DFT results

We ran SevenNet-0 (machine-learned potential) on CdZn4O5 [R3m] and found that its average volume per atom is 13 Å^3/atom. When B2 sodium chloride [#221] is calculated with PW91, the average volume per atom is 21 Å^3/atom. Experimentally, NaCl (Fm-3m) has a volume of 22.43 Å³/atom (298 K, diffraction). We ran MACE-MPA-0 (machine-learned potential) on In3AsSb2 [Imm2] (+0.75% uniaxial strain along [100]) and found that its average volume per atom is 34 Å^3/atom. We ran MACE-MPA-0 (machine-learned potential) on MgAl2HfO6 [Imm2] and found that its average volume per atom is 10 Å^3/atom. We ran PBE on Nb2CN [#12] (uniaxial [100] strain of +3%) and found that its average volume per atom is 11 Å^3/atom. When SnSi3CGe3 [Amm2] (+1% uniaxial strain along [010]) is calculated with PBEsol, the average volume per atom is 18 Å^3/atom. When simple cubic tin is calculated with PET-MAD-S 1.6 (machine-learned potential), the average volume per atom is 29 Å^3/atom. Measurements on Sn (I41/amd) find a volume of 27.05 Å³/atom (diffraction). We ran PBE on GaInS3 [#161] and found that its average volume per atom is 21 Å^3/atom. We ran PBE on VHf2 [#164] (1 GPa) and found that its average volume per atom is 20 Å^3/atom. We ran vdW-DF-cx on copper gallium oxide [#65] and found that its average volume per atom is 13 Å^3/atom. Experimentally, CuGaO2 (R-3m) has a volume of 11.32 Å³/atom (diffraction). When CdHg2S3 [Cm] (-1% biaxial strain in the (100) plane) is calculated with PET-MAD-S 1.6+D3(BJ) (machine-learned potential), the average volume per atom is 25 Å^3/atom. We ran LDA on WTiO5 [#107] and found that its average volume per atom is 17 Å^3/atom. We ran PBE on Co2TmMg9 [#191] and found that its average volume per atom is 20 Å^3/atom. When In8N7P [Cm] is calculated with r2SCAN, the average volume per atom is 17 Å^3/atom. When ordered Cd0.5Hg0.5S0.5Se0.5 [#156] is calculated with PBE, the average volume per atom is 28 Å^3/atom. We ran PET-OMat-S (machine-learned potential) on MnFeCo3Pd3 [R-3m] and found that its average volume per atom is 13 Å^3/atom.